First-principles data

Compound; Space group; System; Functional; Volume [Å³/atom]; experiment
ordered In0.5Ga0.5Sb; P3m1, No. 156; at 1 GPa; PET-OMat-S (machine-learned potential); 32.6; -
ordered Co2Ge0.5Si0.5; P-6m2, No. 187; -; MACE-MPA-0 (machine-learned potential); 11.3; -
ordered In0.5Ga0.5N; P3m1, No. 156; at 4 GPa; GFN1-xTB (tight binding); 14.4; -
InGaAlP3; P3m1; -; PBEsol; 21.9; -
PbMgFeH6; F-43m, No. 216; at 16 GPa; revPBE; 8.0; -
β-quartz SiO2; -; -; LDA; 13.7; volume = 13.23 Å³/atom (diffraction)
RuNiGe4; R-3m, No. 166; -; PBEsol; 16.0; -
Y2InN3; I4/mmm, No. 139; -; PBEsol; 13.8; -